{"compound": "BaAuGe", "space_group": "#187", "method": "DFT-LDA", "volume [Å³/atom]": 26.5}
{"compound": "SrCaPt₂Ga", "space_group": "#44", "method": "DFT (r2SCAN)", "volume [Å³/atom]": 22.4}
{"compound": "AlB2-type chromium diboride", "method": "MS-B86bl", "volume [Å³/atom]": 7.9, "observed": "volume 7.82 Å³/atom (diffraction)"}
{"compound": "hcp ruthenium", "system": "-1.5% uniaxial strain along [0001]", "method": "MACE-MPA-0 (machine-learned potential)", "volume [Å³/atom]": 13.8, "observed": "unstrained Ru (P63/mmc): volume 13.57 Å³/atom (diffraction)"}
{"compound": "AlGa₂As₂Sb", "space_group": "#156", "method": "DFT (r2SCAN)", "volume [Å³/atom]": 24.9}
{"compound": "CaNi₂Si", "space_group": "#59", "method": "DFT (r2SCAN)", "volume [Å³/atom]": 16.8, "observed": "CaNi2Si (P63/mmc): volume 17.16 Å³/atom (diffraction)"}
{"compound": "PtNiGeSi", "space_group": "Pmc21", "method": "HISS", "volume [Å³/atom]": 13.9}
{"compound": "InGa4NAs4", "space_group": "R3m", "method": "DFT (r2SCAN)", "volume [Å³/atom]": 21.2}